With DFT (PBEsol), we obtain for Cs2PbZnF6 (Fm-3m) (remark: without LO-TO splitting) a highest zone-center phonon of 447 cm⁻¹.
Calculations on monoclinic P2Se (#11) ((001)-plane biaxial strain: +1.5%, cell clamped out of plane) with r2SCAN+D3(BJ) (remark: without LO-TO splitting) yield a highest zone-center phonon of 454 cm⁻¹.
With MACE-MPA-0 (machine-learned potential), we obtain for cubic WMoPtAl (#216) (remark: without LO-TO splitting) a highest zone-center phonon of 250 cm⁻¹.
Calculations on tetragonal HfPtGe2 (#129) (in the HfCoGe2 lattice) with HSE06 hybrid DFT (remark: without LO-TO splitting) yield a highest zone-center phonon of 251 cm⁻¹.
With PET-OMat-S (machine-learned potential), we obtain for orthorhombic Ge3C (#44) (remark: without LO-TO splitting) a highest zone-center phonon of 715 cm⁻¹.
With PET-OMAD-S (machine-learned potential), we obtain for rhombohedral Sc2InAl2N5 (#166) (remark: without LO-TO splitting) a highest zone-center phonon of 707 cm⁻¹.
With r2SCAN meta-GGA, we obtain for MgWS4 (P2/c) (-4.5% biaxial strain in the (100) plane, other dimensions held) (remark: without LO-TO splitting) a highest zone-center phonon of 489 cm⁻¹.
With PET-MAD-S 1.6 (machine-learned potential), we obtain for tetragonal W2Nb2Si7Ge (#107) (remark: without LO-TO splitting) a highest zone-center phonon of 406 cm⁻¹.
Calculations on monoclinic Sn7S2Se2Te3 (#12) (in the Pb7S2Se2Te3 lattice) with PET-OMAD-S (machine-learned potential) (remark: without LO-TO splitting) yield a highest zone-center phonon of 158 cm⁻¹.
Calculations on tetragonal MgTaGe (#129) with PET-OMAD-S (machine-learned potential) (remark: without LO-TO splitting) yield a highest zone-center phonon of 272 cm⁻¹.
Calculations on orthorhombic dicalcium cuprate (Ca2CuO3) (#71) ((100) in-plane biaxial strain of +2%) with DFT (PBEsol) (remark: without LO-TO splitting) yield a highest zone-center phonon of 584 cm⁻¹. As measured, unstrained Ca2CuO3 (Immm) has a highest zone-centre phonon of 670 cm⁻¹ (powder, FTIR transmission).
Calculations on monoclinic Rh3PtGa2 (#10) ((001) in-plane biaxial strain of +1%) with DFT (PBEsol) (remark: without LO-TO splitting) yield a highest zone-center phonon of 247 cm⁻¹.
With HSE06 hybrid DFT, we obtain for tetragonal Zr4WCr (#123) (in the Ta4WCr lattice) (remark: doubtful; without LO-TO splitting) a highest zone-center phonon of 263 cm⁻¹.
Calculations on rhombohedral B5P3Sb2 (#160) ((0001) in-plane biaxial strain of +3%) with r2SCAN meta-GGA (remark: without LO-TO splitting) yield a highest zone-center phonon of 783 cm⁻¹.
Calculations on monoclinic MgB2SeS3 (#8) ((100) in-plane biaxial strain of +0.75%) with HSE06 hybrid DFT (remark: without LO-TO splitting) yield a highest zone-center phonon of 798 cm⁻¹.
Calculations on orthorhombic Cd4HgS4Te (#44) ((001) in-plane biaxial strain of -1%) with PET-OMat-S (machine-learned potential) (remark: without LO-TO splitting) yield a highest zone-center phonon of 264 cm⁻¹.